When Mn substituting for Ti (12-fold site) in Ti5Te4 (I4/m) (20% Mn) is calculated with DFT-PBEsol, the D(E) averaged from about 0.4 eV below to about 0.4 eV above E_F is 0.757 states/eV per atom, the spin polarization near the Fermi level is 7.49 %, the total magnetization of the cell is 1.608 μ_B and the maximum site-projected spin moment is 2.092 μ_B.
We ran DFT-HSE06 on Hg3ZnS4(0 1 0) surface (Cm, #8) (t_film = 6.1 Å) and found that its surface energy γ is 0.28 J/m2.
When ZrCoGe(0 0 1) surface (Pnma, #62) (t_film = 14.3 Å) is calculated with DFT-HSE06 (remark: doubtful: it includes the strain energy of another functional's geometry), the surface energy γ is 2.64 J/m2.
When MnCuFeGe3 (Imma, #74) is calculated with DFT-r2SCAN, the mean atomic volume is 15.2 Å³/atom.
We ran DFT-HSE06 on Ag4TeS5 (I4/m, #87) and found that its computed electronic band gap is 0.00 eV.
When sulfur on the chlorine site (S_Cl) in Cs2NaYCl6 (cesium sodium yttrium chloride) (Fm-3m, #225) (1/24 substitution) is calculated with DFT-PBEsol, the computed widest band gap in the vicinity of the Fermi level is 3.927 eV and the computed HOMO-LUMO gap is 0.000 eV.
When Au4Al(0 1 0) surface (Cmmm, #65) (t_film = 14.6 Å) is calculated with DFT-PBEsol, the surface energy γ is 1.15 J/m2.
We ran DFT-PBEsol on ZrRhGe (Pnma, #62) and found that its D(E) averaged from about 0.4 eV below to about 0.4 eV above E_F is 0.639 states/eV per atom.
We ran DFT-r2SCAN on HfPt6Cu (P4/mmm, #123) and found that its a is 3.947 Å and its unit cell dimension c is 7.833 Å.
We ran DFT (LDA) on a neutral sulfur vacancy (V_S) (site 2 of 4) in ScBiS2 (P1, #1) (32-atom host supercell) and found that its computed HOMO-LUMO gap is 0.000 eV.
As measured, undoped CuGaO2 (R-3m) has a band gap of 2.55 eV (powder, optical absorption). We ran DFT-HSE06 on antimony on the gallium site (Sb_Ga) in delafossite copper gallium oxide (Sb doping level: 14.3%) and found that its computed widest band gap in the vicinity of the Fermi level is 2.424 eV and its computed HOMO-LUMO gap is 2.424 eV.
When PdAg2(0 0 1) surface (Pnma, #62) (t_film = 18.1 Å) is calculated with BEEF-vdW, the D(E) averaged from about 0.2 eV below to about 0.2 eV above E_F is 0.321 states/eV per atom.
When Y5Ru2O12 (C2/m) is calculated with mBEEF, the maximum site-projected spin moment is 1.781 μ_B.
When Ti4Ta2C5(1 1 0) surface (C2/m, #12) (t_film = 13.3 Å) is calculated with DFT-r2SCAN, the surface energy γ is 3.12 J/m2.
When the (010) surface of MgCd3Te4 (Cm) (9.2 Å film) is calculated with r2SCAN+D3(BJ)-ATM (remark: doubtful: it includes the strain energy of another functional's geometry), the surface energy γ is 0.34 J/m2.
We ran rVV10 on BiSb3S3Te3 (Pm, #6) and found that its lowest optical phonon frequency at Γ (imaginary shown as negative) is -52.16 cm^-1.
We ran DFT-r2SCAN on Ta2Se3 (P2_1/m, #11) and found that its formation enthalpy is -0.85 eV atom⁻¹.
When a neutral tellurium vacancy (V_Te) in TaPd6Te (P4/mmm, #123) (32-atom cell, μ_i = μ_i(pure element)) is calculated with optB88-vdW (remark: doubtful: it includes the strain energy of another functional's geometry), the formation energy is 0.71 eV.
We ran DFT-HSE06 on a neutral tungsten antisite on the palladium site (W_Pd) (site 3 of 5) in WMnPd14 (P4/mmm, #123) (32-atom host supercell) and found that its D(E) averaged from about 0.4 eV below to about 0.4 eV above E_F is 0.505 states/eV per atom, its spin polarization near the Fermi level is -4.59 %, its total magnetization of the cell is 8.486 μ_B and its maximum site-projected spin moment is 4.467 μ_B.
When Hf3Fe (Cmcm, #63) is calculated with DFT-r2SCAN (remark: doubtful), the mean atomic volume is 19.0 Å³/atom.
When a neutral selenium vacancy (V_Se) (site 1 of 4) in In3Ga5Se4S4 (P1, #1) (32-atom cell, μ_i = μ_i(pure element)) is calculated with DFT (LDA) (remark: doubtful: it includes the strain energy of another functional's geometry), the formation energy is 2.12 eV.
When lead on the molybdenum site (Pb_Mo) in MoP (molybdenum phosphide) (P3m1, #156) (1/18 substitution) is calculated with DFT-HSE06, the D(E) averaged from about 0.4 eV below to about 0.4 eV above E_F is 0.332 states/eV per atom.
We ran DFT-PBEsol on Fe2Co5Ni2Si(1 1 0) surface (P4/mmm, #123) (t_film = 6.9 Å) and found that its D(E) averaged from about 0.2 eV below to about 0.2 eV above E_F is 1.099 states/eV per atom, its spin polarization near the Fermi level is -62.74 % and its maximum site-projected spin moment is 2.854 μ_B.
When zirconium on the niobium site (Zr_Nb) (site 2 of 2) in Ti3Nb2Al2C3 (R3m, #160) (Zr doping level: 25%) is calculated with DFT-r2SCAN, the D(E) averaged from about 0.4 eV below to about 0.4 eV above E_F is 0.336 states/eV per atom.
We ran DFT-r2SCAN on bromine on the tellurium site (Br_Te) in Cs2TeI4 (I4/mmm, #139) (1/4 substitution) (remark: doubtful) and found that its substitutional energy is 1.41 eV.
We ran DFT-r2SCAN on a neutral titanium vacancy (V_Ti) in TiCoPtAl (R3m, #160) (32-atom host supercell) and found that its mean outward relaxation of the nearest neighbours around the defect is 0.007 Å and its displacement d_max of the most displaced host atom is 0.055 Å.
We ran DFT-PBEsol on a film, in (110) orientation, of Nb4W3Mo4 (thickness: approx. 9 Å, indexing: ordered cell) and found that its computed electronic band gap is 0.00 eV.
When a neutral Ca interstitial in Ca3Pd2In3Ge (P31m) (27-atom cell, from the pure elements) is calculated with MACE-MPA-0 (machine-learned potential), the formation energy is 2.35 eV.
We ran DFT-r2SCAN on P substituting for Se (site 2 of 3) in a sheet of NiTa2Se6 (1 in 18) and found that its D(E) averaged from about 0.4 eV below to about 0.4 eV above E_F is 0.227 states/eV per atom.
When Y2Sc4Sn3O2 (I4/mmm, #139) is calculated with DFT-PBEsol, the computed electronic band gap is 0.00 eV.
We ran DFT-HSE06 on CsTlCu2Cl4 (I222, #23) and found that its formation enthalpy is -1.14 eV atom⁻¹.
We ran DFT (LDA) on iron on the iridium site (Fe_Ir) (next to 3 Al and 6 Th) in ThIrAl (P31m, #157) (1/9 substitution) (remark: doubtful: it includes the strain energy of another functional's geometry) and found that its substitutional energy is 1.73 eV.